Simulation summary

potassium metatantalate (KTaO3) (space group Pm-3m) / BLYP (remark: the highest polar mode's) / TO phonon wavenumber at the Brillouin zone centre: 493 cm-1
bunsenite (nickelous oxide) / DFT-PBE / TO phonon wavenumber at the Brillouin zone centre: 330 cm-1; vs experiment: zone-centre TO phonon = 400 cm⁻¹ (298 K, green NiO, infrared)
Pb2V2O5(SeO3)2 (space group P-1) / rev-vdW-DF2 / a-axis length: 6.851 angstrom / unit-cell parameter b: 7.193 angstrom / c-axis lattice parameter: 9.867 angstrom / lattice angle α: 96.75 ° / unit cell parameter beta: 93.02 ° / γ: 95.37 °
pentasilver orthoperiodate (Ag5IO6) (space group R-3c) / DFT-PBE / a-axis length: 5.998 angstrom / c-axis lattice parameter: 32.925 angstrom; vs experiment: a = 5.937, c = 32.147 Å (diffraction)
α-hafnium metal, on the r2SCAN structure / RPA / bulk modulus: 113 GPa; vs experiment: bulk modulus = 109 GPa (hcp)
calcium subnitride (Ca2N) (space group R-3m) / PBE0 / a-axis length: 3.598 angstrom / c-axis lattice parameter: 19.362 angstrom; vs experiment: a = 3.62 Å
Ca2Ge (space group Pnma) / vdW-DF2 / atomic volume: 29.1 Å^3/atom; vs experiment: Ca2Ge (P63mc): volume = 31.39 Å³/atom (diffraction)
tetragonal tungsten silicide / rVV10 / a-axis length: 3.244 angstrom / c-axis lattice parameter: 7.907 angstrom; vs experiment: a = 3.214, c = 7.831 Å (tetragonal MoSi2-type, powder X-ray diffraction)
C15 HfCo2 (space group Fd-3m) / OFR2 / a-axis length: 6.818 angstrom; vs experiment: a = 6.896 Å (C15, 298 K)
SmBiW2O9 (space group Pnma) / DFT-PBEsol / E_form: -2.36 eV atom⁻¹
β-beryllium diiodide / HSE06+D3 / E_form: -0.62 eV atom⁻¹; vs experiment: BeI2 (phase not stated): formation enthalpy = -192.5 kJ/mol, or -0.665 eV/atom (298.15 K)
vacancy-ordered double perovskite Rb2TeBr6 (space group Fm-3m) / PBE0 / a-axis length: 10.993 angstrom; vs experiment: a = 10.774 Å (synchrotron powder X-ray diffraction)
InNbO4 (space group P2/c), on the r2SCAN structure / AFQMC, under hydrostatic pressure (remark: in a supercell of 12 atoms, carried to the infinite crystal by the RPA) / bulk modulus: 172 GPa; vs experiment: bulk modulus = 179 GPa (wolframite)
beta-SrCN2 (space group R-3m), on the r2SCAN structure / an optimally tuned hybrid with spin-orbit coupling / computed E_gap: 5.83 eV
AgBiP2S6 (space group P-1) / r2SCAN-L / E_form: -0.33 eV atom⁻¹
Sr2PbO4-type dicadmium stannate / rVV10 / a-axis length: 5.670 angstrom / unit-cell parameter b: 10.110 angstrom / c-axis lattice parameter: 3.256 angstrom; vs experiment: a = 5.546, b = 9.888, c = 3.193 Å (diffraction, on the paper's own axes)
Pb4(BO3)2(SO4) (space group P21/c) / r2SCAN0 / E_form: -1.80 eV atom⁻¹
kyawthuite (bismuth antimonate) / rev-vdW-DF2 / a-axis length: 12.074 angstrom / unit-cell parameter b: 4.970 angstrom / c-axis lattice parameter: 5.519 angstrom / unit cell parameter beta: 106.08 °; vs experiment: b = 4.878 Å (single crystal, single-crystal XRD, on the paper's own axes)
C15 ScAl2 (space group Fd-3m) / BLYP / E_form: -0.49 eV atom⁻¹; vs experiment: formation enthalpy = -141.6 kJ/mol (reaction calorimetry)
KB6 (space group Pm-3m) / B3LYP / atomic volume: 10.7 Å^3/atom
mercury indium selenide (HgIn2Se4) (space group I-4) / DFT (r2SCAN) / atomic volume: 29.4 Å^3/atom; vs experiment: volume = 28.00 Å³/atom (diffraction)
Ta4AlC3 (space group P63/mmc) / r2SCAN+D3 / bulk modulus: 255 GPa; vs experiment: bulk modulus = 261 GPa (high-pressure X-ray diffraction)
Ba2Cu3O4Cl2 (space group I4/mmm) / PBE+D3 / total magnetic moment per atom: 0.06 μ_B/atom
Ir3Ge7-type trimolybdenum heptaantimonide / PBE0 / E_form: -0.05 eV atom⁻¹
type-I clathrate Ba4Au3Ge20 / DFT (r2SCAN) / energy required to separate the solid into free neutral atoms: 3.91 eV atom⁻¹
pyrite-type cobalt diselenide / RPBE / a-axis length: 5.914 angstrom; vs experiment: a = 5.859 Å
dicalcium magnesium disilicate (Ca2MgSi2O7) (space group P-421m) / revTPSS / orientation-averaged shear modulus G: 36.9 GPa / isotropic Young's modulus: 97.3 GPa / isotropic Poisson's ratio: 0.320 / elastic modulus C11: 146 GPa / elastic modulus C12: 84.3 GPa / elastic modulus C13: 50.4 GPa; vs experiment: C11 = 175 GPa (295 K, piezoelectric resonance), C13 = 66 GPa (295 K, piezoelectric resonance)
CsDyZnTe3 (space group Cmcm) / revPBE+D3 / atomic volume: 34.6 Å^3/atom; vs experiment: volume = 35.46 Å³/atom (153 K, diffraction)
AlB2-type ZrB2 (space group P6/mmm) / SCAN / atomic volume: 10.2 Å^3/atom; vs experiment: volume = 10.18 Å³/atom (diffraction)
calcium boride (CaB6) (space group Pm-3m) / revPBE+D3 / elastic modulus C33: 456 GPa / elastic modulus C44: 41.5 GPa / elastic modulus C66: 41.5 GPa
beta-dimolybdenum nitride / r2SCAN+D3 / a-axis length: 4.241 angstrom / c-axis lattice parameter: 7.887 angstrom; vs experiment: a = 4.2, c = 8.01 Å (tetragonal)
chromic bromide (CrBr3) (space group R-3) / DFT (LDA) (remark: without LO-TO splitting) / highest phonon wavenumber at q = 0 (without LO–TO splitting): 305 cm-1; vs experiment: highest zone-centre phonon = 278 cm⁻¹ (rhombohedral BiI3 type, single crystal, Raman spectroscopy)